Compound, Symmetry, Case, Method, Remark, Result, observed
monoclinic Zn₄S₃Se, Pm, -, rVV10, doubtful: it includes the strain energy of another functional's geometry, energy of formation -0.85 eV per atom, -
InGaNAs, R3m, -, DFT (PBEsol), -, volume 18.8 Å³ per atom, -
hexagonal K₃Mo₂Cl₉, P6₃/mmc, -, MACE-MPA-0+D3(BJ) (machine-learned potential), -, shear modulus (Hill average) 8.04 GPa; Young's modulus (Hill average) 20.64 GPa; elastic constant C11 29.62 GPa; elastic constant C12 12.61 GPa; elastic constant C13 6.91 GPa; elastic constant C33 31.34 GPa, -
tetragonal ScVZn₂, P4/mmm, +1.2% shear strain between [100] and [001], DFT (PBEsol), -, density of states within about 0.2 eV of the Fermi level 0.860 states/eV per atom; mean Fermi velocity 2.034 10⁵ m/s; spin polarisation near the Fermi level -15.27 %; largest spin moment on one atom 1.348 μB; energy relative to the unstrained cell 0.595 meV/atom; shear stress 1.017 GPa, -
Cr4GaSe8, F-43m, on the lattice of Mo4GaSe8, DFT (PBEsol), -, density of states within about 0.4 eV of the Fermi level 0.343 states/eV per atom; spin polarisation near the Fermi level 64.23 %; largest spin moment on one atom 2.547 μB, -
orthorhombic InAlPAs, Pmm2, +5.4% shear strain between [100] and [010], DFT (PBEsol), -, mean electron mass 0.10 electron masses, -
rhombohedral AlBAsSb, R3m, -, r2SCAN meta-GGA, -, theoretical band gap 0.00 eV, -
body-centered tetragonal In, -, -, DFT (PBEsol), -, density of states within about 0.2 eV of the Fermi level 0.445 states/eV per atom; mean Fermi velocity 15.43 10⁵ m/s, -
orthorhombic FeCoNi₂, Pmm2, -2% biaxial strain in the (001) plane, PET-OMat-S (machine-learned potential), -, "energy relative to the unstrained cell 6.764 meV/atom; mean in-plane stress, positive in tension -5.189 GPa", -
tetragonal Hf₃ZrO₈, P4̄2m, -2% uniaxial strain along [001], r2SCAN meta-GGA, doubtful: two programs disagree under PBEsol, shortest distance from Zr to its first shell of neighbours 2.087 Å; longest distance from Zr to its first shell of neighbours 2.087 Å, -
ScHf2V, Pmm2, -, DFT (PBE), -, lattice constant a 3.215 Å; lattice constant b 4.784 Å; lattice constant c 5.380 Å; density 9.087 g/cm³; mean distance to the nearest neighbour 2.987 Å, -
anatase HfO₂, -, -, PBE0, -, theoretical band gap 6.81 eV, HfO2 (phase not stated): band gap 5.8 eV
orthorhombic InI, Cmcm, -, DFT-LDA, -, volume 32.8 Å³ per atom, volume 37.35 Å³/atom (diffraction)
In2AsSb, P-4m2, at 4.5 GPa, SevenNet-l3i5 (machine-learned potential), -, volume 30.2 Å³ per atom, -
KAlTe2, I4/mcm, -1% biaxial strain in the (001) plane, BLYP+D3, -, "energy relative to the unstrained cell 1.001 meV/atom; mean in-plane stress, positive in tension -0.499 GPa", -
MoSSe, -, "2D sheet, +3% biaxial strain in its plane", DFT (PBEsol), -, theoretical smallest direct gap 1.368 eV, -